First-principles data

Ba₅In₄S₇Te₄ (Imm2), Sr substitutional on Ba (Sr_Ba) (site 1 of 3), 20% Sr substitution / DD-RSH-CAM+SOC / calculated maximum bandgap in the neighbourhood of the Fermi energy 2.330 eV / calculated ε(lowest unoccupied) − ε(highest occupied) 2.330 eV [expt.: undoped Ba5In4S7Te4 (Imm2): band gap 2.13 eV (optical absorption edge)]
Mg3Tb (Fm-3m) / PBEsol / average volume per atom 24.0 Å³ per atom [expt.: volume 24.27 Å³/atom (diffraction)]
Y4PdCu2Zn, (11-20) film, about 7 Å thick ({110} on the underlying cubic axes) / LDA / WF 2.91 eV
CdInGaSe2Te2 (C2), neutral Te vacancy, 35-atom cell, from the pure elements / PBEsol / ΔEf 1.86 eV
Cd₄SnS₄Se (R3m) / PBEsol (remark: without LO-TO splitting) / ω_max(Γ) 254 cm-1
YPt₂Cu₂ (I4/mmm), (100) facet, 3.7 Å thick film / MACE-MPA-0 (machine-learned potential) / γ_surf 1.19 J/m2
Sc4Au2CuGa (R-3m), (11-20) surface, 11.7 Å film / r2SCAN / D(E) averaged from about 0.2 eV below to about 0.2 eV above EF 0.742 states/eV per atom
Ta₄Nb₅ (P-3m1), (10-10) facet, 8.0 Å thick film / r²SCAN+SOC / WF 3.86 eV
K2NiF4-type Ca2SiO4 (I4/mmm), Ga substituting for Si, 1 in 5 / r²SCAN+D3(BJ) / calculated maximum bandgap in the neighbourhood of the Fermi energy 4.999 eV / calculated ε(lowest unoccupied) − ε(highest occupied) 0.000 eV
SnSb4Se7 (P21/m), neutral Se vacancy (site 7 of 7), 48-atom cell / r²SCAN+rVV10 / average outward displacement of the defect's nearest neighbors -0.198 angstrom / displacement d_max of the most displaced host atom 0.820 angstrom
CdSbP (C2), (100) facet, 4.4 Å thick film / LDA / VBM depth below vacuum 4.74 eV
CaGaBSnO6 (R3) / HISS / effective mass of electrons 0.48 mₑ
Cd₂Hg₂ZnTe₅ (I-4m2), (100) facet, 4.5 Å thick film / PBEsol / γ_surf 0.20 J/m2
VCr (Fd-3m), (111) surface, 6.6 Å film / r2SCAN / D(E) averaged from about 0.2 eV below to about 0.2 eV above EF 0.964 states/eV per atom
GeTe, neutral Ge vacancy in a sheet, 32-atom cell / PBEsol (remark: doubtful) / WF 5.00 eV
SrHfO3 (Cmcm) / r²SCANh / calculated bandgap energy 4.68 eV [expt.: SrHfO3 (cubic perovskite, Pm-3m): band gap 6.1 eV]